r2SCAN meta-GGA gives silver substituting for indium (Ag<sub>In</sub>) in In1 La1 Zn1 (space group P6<sub>3</sub>mc, #186) (1/8 substitution) an a of 4.764 Å, a unit cell dimension c of 7.815 Å, an average of the 3 shortest interatomic distances from the doping site of 2.742 Å and a lattice volume change on a per-atom basis of -0.804 %.
DFT-LDA predicts that neutral antisite tellurium on the molybdenum sublattice (Te<sub>Mo</sub>) (site 2 of 3) in Mo3 Se7 Ta1 Te1 (space group P3m1, #156) (36-atom simulation cell, with respect to the elemental phases) (remark: doubtful: it includes the strain energy of another functional's geometry) has a defect formation energy of 4.33 eV.
sX-LDA predicts that the (11-20) surface of PbCdSnS3 (space group P3m1) (4.0 Å film) has a VBM depth below vacuum of 5.46 eV.
rVV10 gives neutral oxygen in an interstitial position (O<sub>i</sub>) in Ge5 Nb4 Pt5 (space group P1, #1) (28-atom simulation cell, with respect to the elemental phases) (remark: doubtful: it includes the strain energy of another functional's geometry) a defect formation energy of -2.05 eV.
HISS predicts that Cs2 Li1 Mn1 O4 (space group Cmc2<sub>1</sub>, #36) has a calculated largest gap near E<sub>F</sub> of 4.519 eV, a calculated E<sub>LUMO</sub> − E<sub>HOMO</sub> of 4.519 eV and a maximum site-projected spin moment of 1.690 μB.
PET-OMAD-S+D3(BJ) (machine-learned potential) gives Al3 As2 Sb1 (space group Pmn2<sub>1</sub>, #31) a lowest optical-branch frequency at the BZ center (negative for an imaginary mode) of 48.41 cm-1.
r2SCAN+rVV10 gives Ba substituting for La in LaNi2O4 (space group C2/c) (1 in 4) a total magnetic moment per cell of 5 μB and a maximum site-projected spin moment of 0.690 μB.
HSE03 predicts that a (100)-cut slab of Bi2 Nb4 Si1 (~10 Å thick, indexed on the ordered crystal's axes, outermost Nb replaced by Ti) has a vacuum work function of 4.31 eV.
DFT (PBEsol) gives iodine substituting for selenium (I<sub>Se</sub>) (site 1 of 2) in Pb4 S1 Se3 (space group Cmmm, #65) (1/12 substitution) a calculated E<sub>LUMO</sub> − E<sub>HOMO</sub> of 0.000 eV.
r2SCAN+D3(BJ) gives Na substituting for Sn in Ca2SnO4 (space group Pbam) (1 in 4) a total magnetic moment per cell of 3 μB and a maximum site-projected spin moment of 0.713 μB.
r2SCAN+SOC gives indium substituting for zinc (In<sub>Zn</sub>) in Ca1 Cu8 Zn4 (space group C2/m, #12) (1/8 substitution) a DOS within ~0.4 eV of E<sub>F</sub> of 0.338 states/eV per atom.
r2SCAN+SOC predicts that an In1 Ir2 W1(110) slab (space group P4/mmm, #123) (film thickness 4.0 Å) has a surface energy of 2.35 J/m2.
B1WC predicts that Sn substituting for Si in Cd2Si2P3As (space group C2) (25% Sn) has a calculated largest gap near E<sub>F</sub> of 1.972 eV and a calculated E<sub>LUMO</sub> − E<sub>HOMO</sub> of 1.972 eV.
r2SCAN meta-GGA gives Cr1 Ta5 (space group C2/m, #12) an a of 10.29 Å, a lattice constant b of 3.199 Å, a unit cell dimension c of 6.536 Å, a crystallographic density D<sub>x</sub> of 15.54 g/cm3, an average nearest-neighbor distance ⟨d<sub>NN</sub>⟩ of 2.726 Å and a lattice parameter β (conventional cell) of 108.2 °.
HSE12s gives neutral carbon in an interstitial position (C<sub>i</sub>) in Rh3 Ti4 (space group R-3, #148) (28-atom supercell) a DOS within ~0.4 eV of E<sub>F</sub> of 0.688 states/eV per atom.
TM predicts that manganese substituting for copper (Mn<sub>Cu</sub>) in stannite-type Cu<sub>2</sub>HgGeS<sub>4</sub> (1/8 substitution) (remark: doubtful: it includes the strain energy of another functional's geometry) has a substitution energy E<sub>sub</sub> of 0.22 eV.
HSE06 hybrid DFT predicts that Ga-III (space group I4/mmm) has a calculated electronic band gap of 0.00 eV. Experimentally, Ga (phase not stated) has a band gap of 0 eV (a metal, no gap).
MACE-MPA-0 (machine-learned potential) predicts that Al8 Ni3 Rh1 (space group Pm-3m, #221) has a mean atomic volume of 15.7 A^3/atom.
PET-OMat-S (machine-learned potential) gives the (10-10) surface of Sc2Rh4ZnSn (space group R-3m) (3.8 Å film) a surface energy of 1.63 J/m2.
DFT (PBEsol) gives the (0001) surface of Pt2Au (space group P-3m1) (7.0 Å film) a surface energy of 1.72 J/m2.
HSE06 hybrid DFT gives Ca1 Ga1 Pt1 (space group P-6m2, #187) a DOS within ~0.2 eV of E<sub>F</sub> of 0.481 states/eV per atom and an average Fermi velocity of 7.708 10⁵ m/s.
DFT (PBEsol) predicts that a neutral aluminum monovacancy (V<sub>Al</sub>) (site 1 of 6) in Al6 Ir3 Rh1 (space group P3m1, #156) (30-atom simulation cell, with respect to the elemental phases) has a defect formation energy of 3.38 eV.
BEEF-vdW predicts that arsenic substituting for selenium (As<sub>Se</sub>) (site 2 of 3) in Ni1 Se6 V2 (space group C2/m, #12) (1/18 substitution) (remark: doubtful: it includes the strain energy of another functional's geometry) has a substitution energy E<sub>sub</sub> of 1.00 eV.
HSE06 hybrid DFT predicts that Cu1 Hf4 Rh1 (space group P4/mmm, #123) (remark: doubtful: it includes the strain energy of another functional's geometry) has a formation energy of -0.42 eV atom⁻¹.
DFT (PBEsol) gives Ge1 Ti1 Y1 (space group I4/mmm, #139) a mean atomic volume of 20.4 A^3/atom. Experimentally, Ge1 Ti1 Y1 (I4/mmm) has a volume of 20.85 Å³/atom (diffraction).
DFT (PBEsol) predicts that Au4 Mg1 Ti1 (space group Cmmm, #65) has a DOS within ~0.2 eV of E<sub>F</sub> of 0.379 states/eV per atom, a VRH shear modulus G of 46.14 GPa, an E<sub>VRH</sub> of 125.5 GPa, a Poisson's ratio from the Hill-averaged bulk and shear moduli of 0.359, a longitudinal wave velocity of the polycrystalline aggregate of 3.835 km s⁻¹ and a speed of sound (shear waves, polycrystal) of 1.796 km s⁻¹.
HSE06 hybrid DFT predicts that Cr4 Ni1 V5 (space group P4/mmm, #123) has a calculated electronic band gap of 0.00 eV.
r2SCAN meta-GGA gives a copper substitutional (Cu<sub>Ni</sub>) in hcp nickel (space group P6<sub>3</sub>/mmc, #194) (1/36 substitution) a substitution energy E<sub>sub</sub> of 0.19 eV.
r2SCAN meta-GGA gives thallium substituting for gallium (Tl<sub>Ga</sub>) in Au1 Ga1 Sn1 Zr1 (space group Pmmm, #47) (1/8 substitution) an a of 4.070 Å, a lattice constant b of 4.294 Å, a unit cell dimension c of 4.480 Å, an average of the 12 shortest interatomic distances from the doping site of 3.105 Å and a lattice volume change on a per-atom basis of 1.495 %.
HSE06 hybrid DFT predicts that the (11-20) surface of ZnInF6 (space group R-3) (13.2 Å film) has a vacuum work function of 10.91 eV.
r2SCAN meta-GGA gives La2 Rh2 Zn1 (space group C2/c, #15) a formation energy of -0.73 eV atom⁻¹.
r2SCAN+rVV10+SOC gives sodium substituting for aluminum (Na<sub>Al</sub>) in Al2 Ru1 (space group Fddd, #70) (1/32 substitution) a substitution energy E<sub>sub</sub> of 3.98 eV.